Simulation summary

CaCu<sub>2</sub>O<sub>4</sub> (space group I4<sub>1</sub>/a, #88), (110)-oriented surface, terminated by half a plane of Ca, with O beneath, from the bulk band edges / r2SCAN / CBM depth below vacuum 4.98 eV
As<sub>2</sub>Se<sub>2</sub>Te (space group C2/m, #12), (001)-oriented surface, As-terminated, with Se and Te beneath, from the bulk band edges / r2SCAN+rVV10 / CBM depth below vacuum 4.22 eV
trigonal LaCrTeO6 (10-10) surface (space group #163), terminated by Cr (out of CrTe) over half a layer of O, half a layer of O, Te (out of CrTe) and La2O4, from the bulk band edges / HSE06 / CBM depth below vacuum 2.20 eV
AgCuSiTe<sub>4</sub>Zn (space group I-4, #82), (001)-oriented surface, terminated by Cu (out of AgCu), with 2 Te beneath, from the bulk band edges / HSE06 / CBM depth below vacuum 3.88 eV
AlO<sub>6</sub>SbZr (space group P4<sub>2</sub>nm, #102), (111)-oriented surface, AlO<sub>2</sub>-terminated, with O and Zr beneath, from the bulk band edges / HSE06 / CBM depth below vacuum 3.91 eV
Ca4PtO6 (space group R-3c), (11-20) surface, ending in Ca2O2 over Ca, from the bulk band edges / r2SCAN / CBM depth below vacuum 1.18 eV
K<sub>2</sub>MnS<sub>2</sub> (space group Ibam, #72), (130)-oriented surface, K-terminated, with half a plane of S and KS beneath, from the bulk band edges / r2SCAN+rVV10 / CBM depth below vacuum 0.03 eV
CuFSSr (space group P4/nmm, #129), (100)-oriented surface, CuFSSr-terminated, with CuFSSr beneath, from the bulk band edges / r2SCAN / CBM depth below vacuum 1.51 eV
LaY7O12 (space group I212121), (011) surface, ending in O over YO, from the bulk band edges / r2SCAN / CBM depth below vacuum 0.56 eV
copper niobate (space group Pbcn, #60), (001)-oriented surface, O-terminated, with O and O beneath, from the bulk band edges / HSE06 / CBM depth below vacuum 4.33 eV
SrSnF6 (space group Fm-3m), (110) surface, ending in 2 F over SrSnF2, from the bulk band edges / r2SCAN / CBM depth below vacuum 3.42 eV
C<sub>12</sub>H<sub>24</sub>MgO<sub>2</sub> (space group P-1, #2), (001)-oriented surface, H-terminated, with H, H<sub>2</sub>C, 3 H, C, H, H<sub>2</sub>C, H, C, H<sub>2</sub>C, C, O, MgO, HC, H<sub>2</sub>C<sub>2</sub> and 2 H beneath, from the bulk band edges / HSE06 / CBM depth below vacuum -0.17 eV
AsF<sub>7</sub>Sr (space group P-1, #2), (001)-oriented surface, F-terminated, with F beneath, from the bulk band edges / r2SCAN / CBM depth below vacuum 4.15 eV
Bi<sub>2</sub>MgNi<sub>2</sub>Zr (space group I-42d, #122), (110)-oriented surface, Bi2MgNi2Zr-terminated, with Bi2MgNi2Zr beneath, from the bulk band edges / r2SCAN / CBM depth below vacuum 3.60 eV
double perovskite calcium magnesium tungstate, (10-1)-oriented surface, O-terminated, with O beneath, from the bulk band edges / r2SCAN / CBM depth below vacuum 3.44 eV
ordered Sr<sub>0.5</sub>Ca<sub>0.5</sub>Se (space group R-3m, #166), (21-34)-oriented surface, SrCaSe<sub>2</sub>-terminated, with SrCaSe<sub>2</sub> beneath, from the bulk band edges / HSE06 / CBM depth below vacuum 2.12 eV
O<sub>4</sub>RhTa (space group I4<sub>1</sub>md, #109), (101)-oriented surface, terminated by half a plane of Rh, with O beneath, from the bulk band edges / r2SCAN / CBM depth below vacuum 4.43 eV
KNbF6 (space group P42/mcm), (001) surface, ending in half a plane of K over 2 F, from the bulk band edges / HSE06 / CBM depth below vacuum 2.43 eV
Au<sub>3</sub>Sb<sub>4</sub>Y<sub>3</sub> (space group I-43d, #220), (100)-oriented surface, YAu-terminated, with 2 Sb beneath, from the bulk band edges / HSE06 / CBM depth below vacuum 4.10 eV
SrAgAs (space group P63/mmc), (10-12) surface, ending in AgAs over 2 Sr, from the bulk band edges / r2SCAN / CBM depth below vacuum 3.00 eV
bixbyite In2O3 (space group Ia-3), (111) surface, ending in 3 O over 3 O and 3 O, from the bulk band edges / HSE06 / CBM depth below vacuum 4.96 eV [expt.: electron affinity = 4.18 eV ((111) face, 300 K, photoemission)]
F<sub>8</sub>SbY (space group P2<sub>1</sub>/m, #11), (100)-oriented surface, F-terminated, with half a plane of F and Sb beneath, from the bulk band edges / r2SCAN / CBM depth below vacuum 5.34 eV
BeCd<sub>3</sub>Te<sub>4</sub> (space group I-42m, #121), (110)-oriented surface, Te-terminated, with 2 Cd beneath, from the bulk band edges / r2SCAN+rVV10 / CBM depth below vacuum 3.78 eV
tetragonal BiLaOS<sub>2</sub>, (001)-oriented surface, S-terminated, with Bi beneath, from the bulk band edges / r2SCAN+rVV10 / CBM depth below vacuum 4.27 eV
Ca<sub>3</sub>Ga<sub>2</sub>P<sub>4</sub> (space group C2/c, #15), (100)-oriented surface, Ga-terminated, with P beneath, from the bulk band edges / r2SCAN / CBM depth below vacuum 2.96 eV
Se<sub>2</sub>SmTl (space group R-3m, #166), (10-110)-oriented surface, Se-terminated, with TlSm beneath, from the bulk band edges / HSE06 (remark: 4f levels left out) / CBM depth below vacuum 2.95 eV
Cu<sub>3</sub>Fe<sub>4</sub>O<sub>24</sub>V<sub>6</sub> (space group P1, #1), (01-1)-oriented surface, O-terminated, with half a plane of Cu<sub>2</sub>O<sub>2</sub> and VO beneath, from the bulk band edges / r2SCAN+U / CBM depth below vacuum 5.69 eV
hemisodium phosphate (space group P2<sub>1</sub>/c, #14), (001)-oriented surface, terminated by H (out of HO<sub>2</sub>), with O (out of PO), H, O, P (out of PO), 2 O (out of HO<sub>2</sub>) and HO<sub>2</sub> beneath, from the bulk band edges / HSE06 / CBM depth below vacuum 0.74 eV
Hf<sub>2</sub>MoO<sub>6</sub> (space group P-1, #2), (01-1)-oriented surface, O-terminated, with O and Hf<sub>2</sub>MoO<sub>2</sub> beneath, from the bulk band edges / HSE06 / CBM depth below vacuum 4.55 eV
post-perovskite CaO<sub>3</sub>Pt, (100)-oriented surface, CaO3Pt-terminated, with CaO3Pt beneath, from the bulk band edges / HSE06 / CBM depth below vacuum 2.00 eV
monoclinic zinc metasilicate pyroxene, (100)-oriented surface, terminated by half a plane of Zn, with 2 O beneath, from the bulk band edges / HSE06 / CBM depth below vacuum 1.83 eV
AsInOSr (space group P6<sub>3</sub>mc, #186), (10-10)-oriented surface, terminated by half a plane of In<sub>2</sub>O<sub>2</sub>, with SrAs beneath, from the bulk band edges / r2SCAN / CBM depth below vacuum 2.69 eV